First-principles data

Within RPBE, a sheet of RuMnCl6 (remark: doubtful) is found to have a net magnetization of 0.38 μB per atom.
Within DFT-PBEsol, tetragonal lithium antimonide Li<sub>3</sub>Sb (P4/mmm) is found to have a volumetric mass density of 3.305 g/cm^3, a ⟨d<sub>NN</sub>⟩ of 2.930 Å, a lattice parameter a of 4.144 Å, a c lattice constant of 4.170 Å and an average nearest-neighbor distance at the 12-coordinate Li site of 2.937 Å. As measured, Li3Sb (phase not stated) has a density of 3.2 g/cm³ (290 K).
3R-MoS<sub>2</sub> ((0001) biaxial strain, ε = +0.5%) was studied in PBE+D3(BJ), where its m<sub>h</sub>* (harmonic average over directions) equals 0.658 m_e, its E<sub>strain</sub> equals 0.640 meV per atom and its mean in-plane stress σ<sub>∥</sub> (positive = tensile) equals 1.391 GPa. Measurements on unstrained MoS2 (2H, P63/mmc) find a hole mass of 0.8 m_e (in the basal plane, 20 K, ARPES).
TiSiO4 (P63mc) was studied in DFT-PBEsol, where its lattice parameter a equals 5.609 Å, its c lattice constant equals 9.146 Å, its volumetric mass density equals 1.865 g/cm^3, its ⟨d<sub>NN</sub>⟩ equals 1.662 Å, its shortest O–X distance (X in the first shell) equals 1.634 Å and its longest O–neighbour distance in the first coordination sphere equals 1.799 Å.